Co10AlB3 (Fm-3m) by DFT-r2SCAN → net magnetic moment 0.90 μB/atom
Er2LuC2 (P6_3/mmc) by DFT-r2SCAN → volume 20.1 Å³/atom
sapphire (alumina) by AFQMC on the volume (with the RPA's size correction) → volume by AFQMC 8.58 Å³ per atom, correction by AFQMC to the volume 0.9 %, bulk modulus by AFQMC 244 GPa; vs lab value: volume 8.48 Å³/atom (diffraction), bulk modulus 252 GPa (sapphire, 298 K)
Be4Ge5Sb6Te (F-43m) by DFT-r2SCAN → net magnetic moment 0.00 μB/atom
ZrV2O5 (Cmcm) by DFT-r2SCAN → formation energy -3.00 eV/atom
SbAsSe4 (P1) by r²SCAN+rVV10 → net magnetic moment 0.00 μB/atom
MnAl3Ge (Cmcm) by DFT-r2SCAN → formation energy -0.06 eV/atom
MnCo2Ir (Fm-3m) by DFT-r2SCAN → net magnetic moment 2.19 μB/atom
Ni9Ge (P4/mmm) by DFT-r2SCAN → formation energy 0.04 eV/atom
Y2ZrGeTe6 (Fdd2) by r²SCAN+rVV10 → theoretical band gap 0.85 eV
GaNbO3 (P21/c) by DFT-r2SCAN → density 5.30 g/cm³, energy above competing phases 27 meV/atom, cohesive energy 5.92 eV/atom
YFeIr (Cmcm) by DFT-r2SCAN → shear modulus 61 GPa, Young's modulus 160 GPa
Cs2CdGe4 (Fddd) by DFT-r2SCAN → net magnetic moment 0.00 μB/atom
Ru2AgP3 (Pmn2_1) by r²SCAN+rVV10 → formation energy -0.27 eV/atom
Mo3C2P (P-6m2) by DFT-r2SCAN → bulk modulus 310 GPa
HfPdGe (F-43m) by DFT-r2SCAN → theoretical least direct gap 1.77 eV
HgBeSe2 (Pna2_1) by r²SCAN+rVV10 → net magnetic moment 0.00 μB/atom
Ru4O9 (C2/c) by DFT-r2SCAN → formation energy -1.10 eV/atom
GeSeS3 (P1) by r²SCAN+rVV10 → formation energy -0.22 eV/atom
CsFe12Si16O48 (P2) by r²SCAN+U+rVV10 → volume 12.8 Å³/atom
RbTlFeCrVO5(PO4) (C2/m) by r²SCAN+U → formation energy -2.19 eV/atom
VMoAlGe3 (C2) by DFT-r2SCAN (remark: the magnetic order is undecided) → net magnetic moment 0.20 μB/atom
MgMn2Se3 (P6_3/mcm) by DFT-HSE06 → theoretical band gap 2.60 eV
LiPN2 (I-42d) by DFT-r2SCAN → net magnetic moment 0.00 μB/atom
Ni2O (Pn-3m), u: 13.0, double counting: following, bands: r2scan, kelvin: 600 by r²SCAN+DMFT at 600 K with U = 13 eV → magnetic ions' share of the states at the poorer edge of the gap by DMFT, taken as 0 if there is no gap or a wide band sets it 0.00 %
ScMo2N3 (P6_3/mmc), (10-10) slab by DFT-r2SCAN → work function 3.67 eV
Fe13Si2 (P-1), (001) slab by DFT-r2SCAN → surface energy 2.44 J/m2
BaAl2ZrO6 (Pbcn) by DFT-r2SCAN → formation energy -3.36 eV/atom
CaAl2Te4 (P4/nbm) by r²SCAN+rVV10 → density 4.58 g/cm³, energy above competing phases 8 meV/atom, cohesive energy 3.74 eV/atom
Li2CaC4 (Pnma) by DFT-r2SCAN → shear modulus 24 GPa, Young's modulus 63 GPa
Co2RhSb3 (P-6m2) by r²SCAN+rVV10 → largest atomic moment 0.73 μB, magnetisation 0.00 T, size of the spin polarisation at Fermi level 0.00 %, lead of parallel spins over the best other order -9 meV per magnetic atom
GdBiO3 (P6_3/mmc) by DFT-r2SCAN → volume 16.8 Å³/atom